Calculated properties

The (110) face of PdNiSi2 (P21/m) (t_film = 8.6 Å) was studied in r2SCAN (remark: doubtful: it includes the strain energy of another functional's geometry), where its surface energy equals 1.66 J/m².
A neutral N vacancy (site 1 of 2) in TiMoN (P31m) (27-atom cell) was studied in PBE, where its density of states within about 0.4 eV of the Fermi level equals 0.574 states/eV per atom.
Within r²SCAN+D3(BJ), Bi_Te in PtSTe (P-3m1) (1-in-8 replacement) is found to have a lattice constant a of 3.804 Å, a lattice constant c of 10.04 Å, a mean distance from the doped site to its 3 nearest neighbours of 2.764 Å and a change in volume per atom of 0.438 %.
Within PBEsol, a 2D sheet of TiGaCl6 (R3) (2-layer) is found to have a magnetic moment of 0.12 μB per atom.
Ta_V (next to 4 Si and 10 V) in trivanadium silicide (P42/mmc) (+1.5% equibiaxial strain parallel to (001), Ta doping level 16.7%) was studied in r2SCAN (remark: doubtful), where its density of states within about 0.4 eV of the Fermi level equals 1.021 states/eV per atom.
Within LDA, ScTaB4 (Pmmm) is found to have a density of states within about 0.4 eV of the Fermi level of 0.112 states/eV per atom.
Mn substituting for Ag in LiAgGa2Te4 (I-4) (1 in 4) was studied in PET-OMat-S (machine-learned potential), where its substitution energy equals 0.49 eV.
beta-cobalt was studied in revPBE, where its density of states within about 0.2 eV of the Fermi level equals 1.115 states/eV per atom, its mean Fermi velocity equals 3.865 10⁵ m/s, its spin polarisation near the Fermi level equals -73.78 % and its largest spin moment on one atom equals 1.643 μB. Experimentally, Co (cubic close-packed (fcc), nanocrystalline, Fm-3m) has an ordered moment of 1.8 μB (film, 21.6 nm, for Co, 300 K, SQUID magnetometry).
Within PBEsol, the (11-20) surface of GeSi2C2Sn (P3m1) (7.1 Å film) (remark: doubtful: the gap is so narrow that the bands may be crossed or inverted) is found to have a calculated band gap of 0.12 eV.
Within PBE0@PBE, a 2D sheet of BiSbTe3 (P21/m) (1-layer-thick film) is found to have a calculated smallest direct gap of 1.996 eV.
Within r2SCAN, In3AlGa2As3Sb3 (P31m) (remark: doubtful: it includes the strain energy of another functional's geometry) is found to have an energy of mixing from InGaAsSb and InAlAsSb in the P3m1 structure of 1.839 meV/atom.
The (11-20) face of RuIrSi4 (R-3m) (t_film = 7.6 Å) was studied in optB88-vdW, where its density of states within about 0.2 eV of the Fermi level equals 0.489 states/eV per atom.